- HgCd₂O₃ (space group Imm2): MACE-MPA-0 (machine-learned potential) (remark: without LO-TO splitting) top optical phonon 427 cm-1
- C₆H₁₅N₃O₇ (space group P2₁), at 1.5 GPa: PET-OMat-S+D3(BJ) (machine-learned potential) (remark: without LO-TO splitting) top optical phonon 3341 cm-1
- Y3Co3In (space group Cmcm): PBEsol (remark: without LO-TO splitting) top optical phonon 274 cm-1
- In₃Ca (space group Pm3̄m): LDA (remark: without LO-TO splitting) top optical phonon 194 cm-1
- RuCrAs2 (space group Pmc21): SevenNet-0 (machine-learned potential) (remark: without LO-TO splitting) top optical phonon 231 cm-1
- Au₂V (space group Immm): PET-OMat-S (machine-learned potential) (remark: not the ground state; doubtful: it relaxed to a cell whose proportions differ from the given one's by over 8%; without LO-TO splitting) top optical phonon 189 cm-1
- Al₃Co₅ (space group P3m1): EAM (force field) (remark: doubtful: it relaxed to a cell whose proportions differ from the given one's by over 8%; without LO-TO splitting) top optical phonon 320 cm-1
- Rh₂SrSiGe (space group I4mm): HISS (remark: without LO-TO splitting) top optical phonon 357 cm-1
- Cu₈PtFe₂ (space group C2/m): EAM (force field) (remark: without LO-TO splitting) top optical phonon 276 cm-1
- ZnCuO₂ (space group I4₁/amd): SevenNet-l3i5 (machine-learned potential) (remark: without LO-TO splitting) top optical phonon 423 cm-1
- Ta₆C₃N (space group R3): PET-MAD-S 1.6 (machine-learned potential) (remark: without LO-TO splitting) top optical phonon 643 cm-1
- Pb₉Sb₈S₂₁ (space group C2/c): PBEsol (remark: without LO-TO splitting) top optical phonon 330 cm-1
- TaWSiGe₃ (space group C2): PET-OMat-S (machine-learned potential) (remark: without LO-TO splitting) top optical phonon 329 cm-1
- SnBaCl₄ (space group P4/mmm): PET-MAD-S 1.6 (machine-learned potential) (remark: without LO-TO splitting) top optical phonon 208 cm-1
- Ta₂Li₂SeTe₃ (space group P3m1): PBEsol (remark: without LO-TO splitting) top optical phonon 361 cm-1
- Y3Co2Pb3 (space group C2/m): MACE-MPA-0 (machine-learned potential) (remark: without LO-TO splitting) top optical phonon 199 cm-1
- InGa₄P₂Bi₃ (space group Imm2): PET-MAD-S 1.6 (machine-learned potential) (remark: without LO-TO splitting) top optical phonon 330 cm-1
- BiPbTe₃ (space group P3̄1m): MACE-MPA-0+D3(BJ) (machine-learned potential) (remark: doubtful: it relaxed to a cell whose proportions differ from the given one's by over 8%; without LO-TO splitting) top optical phonon 132 cm-1
- NbS₂, ultrathin sheet, +2% uniaxial strain in its plane, at right angles to a shortest lattice vector: GFN1-xTB (tight binding) (remark: without LO-TO splitting) top optical phonon 351 cm-1
- MnCoY (space group Pmma): HSE06 (remark: without LO-TO splitting) top optical phonon 412 cm-1
- NiAu2 (space group C2/m): PBEsol (remark: without LO-TO splitting) top optical phonon 231 cm-1
- W₅Ti₄Ta (space group P4/mmm): PBEsol (remark: without LO-TO splitting) top optical phonon 277 cm-1
- Fe₂ThSi₂ (space group I4/mmm): PBEsol (remark: without LO-TO splitting) top optical phonon 427 cm-1
- SbN3 (space group R3): MACE-MPA-0 (machine-learned potential) (remark: without LO-TO splitting) top optical phonon 748 cm-1
- Sn₂AuPdNi₂ (space group P4/nmm): PET-OMat-S (machine-learned potential) (remark: without LO-TO splitting) top optical phonon 210 cm-1
- Ga₄Mn₂Sc (space group I4/mmm): PBEsol (remark: without LO-TO splitting) top optical phonon 299 cm-1
- SnCdCu₂Te₄ (space group Ama2): SevenNet-l3i5 (machine-learned potential) (remark: without LO-TO splitting) top optical phonon 169 cm-1; vs experiment: SnCdCu2Te4 (I-42m): highest zone-centre phonon 196 cm⁻¹ (powder, Raman)
- Ni₅Fe₄ (space group I4/mmm): MACE-MPA-0 (machine-learned potential) (remark: without LO-TO splitting) top optical phonon 253 cm-1
- FeLiS₂ (space group I4̄2d): PET-OMat-S (machine-learned potential) (remark: without LO-TO splitting) top optical phonon 394 cm-1
- GaAu₂ (space group Fm3̄m): PET-OMat-S (machine-learned potential) (remark: without LO-TO splitting) top optical phonon 158 cm-1
- Pt₅Fe₃Mn₂ (space group P4/mmm): PBEsol (remark: not the ground state; without LO-TO splitting) top optical phonon 262 cm-1
- Ga5N2PSb2 (space group R3m): PET-MAD-S 1.6 (machine-learned potential) (remark: without LO-TO splitting) top optical phonon 631 cm-1